Simulation summary

With PBEsol, we obtain for hcp Au in P63/mmc a lattice constant a of 2.860 Å, a lattice constant c of 4.805 Å, a density of 19.22 g/cm³ and a mean distance to the nearest neighbour of 2.860 Å. In experiments on it, a = 2.9, c = 4.88 Å (diffraction). In experiments on Au (Fm-3m), the density is 19.32 g/cm³ (cast).
Calculations on Pd2Si in P-62m with r2SCAN yield a volume of 14 Å³/atom. Measurements on it find a volume of 13.94 Å³/atom (diffraction).
Calculations on Ba2AgAuSb2 in P-6m2 with PBEsol yield an elastic constant C33 of 56.66 GPa, an elastic constant C44 of 26.49 GPa, a Poisson's ratio (Hill average) of 0.249, a longitudinal speed of sound in a polycrystal of 3.410 km/s, a transverse speed of sound in a polycrystal of 1.970 km/s and an elastic Debye temperature of 209.2 K.
Calculations on Sr2ScAgF8 in I4/mmm with r2SCAN yield a static dielectric constant of 9.
With TASK, we obtain for tetragonal Mg₆ZnO₇ in I4/mmm (+2.4% equibiaxial strain in (110)) a computed band gap of 4.4 eV.
Calculations on rhombohedral Ga₂Al₃P₃As₂ in R3m (+0.5% equibiaxial strain in (0001)) with PBEsol (remark: without LO-TO splitting) yield a highest zone-center phonon of 443 cm-1.
With N12, we obtain for monoclinic CsTl₂TaO₄ in Cm a formation energy of -1.8 eV/atom.
With HSE06, we obtain for orthorhombic GaAlNSb in Pmc2₁ a formation energy of -0.3 eV/atom.
With HSE06, we obtain for YScCu2Ga2 in P-3m1 (at 6 GPa) a lowest optical phonon at the zone centre (negative if imaginary) of 95.42 cm⁻¹.
With PBEsol, we obtain for monoclinic CsKLi₂ZrTe₄ in P2 a bulk modulus of 14 GPa.
Calculations on trigonal In₄P₂NSb in P3m1 with PBEsol yield a density of states within about 0.2 eV of the Fermi level of 0.103 states/eV per atom, a shear modulus (Hill average) of 22.42 GPa, a Young's modulus (Hill average) of 60.21 GPa, an elastic constant C11 of 89.05 GPa, an elastic constant C12 of 51.26 GPa and an elastic constant C13 of 42.99 GPa.
Calculations on hexagonal KBeSb in P6₃/mmc with PET-OMat-S (machine-learned potential) (remark: without LO-TO splitting) yield a highest zone-center phonon of 485 cm-1.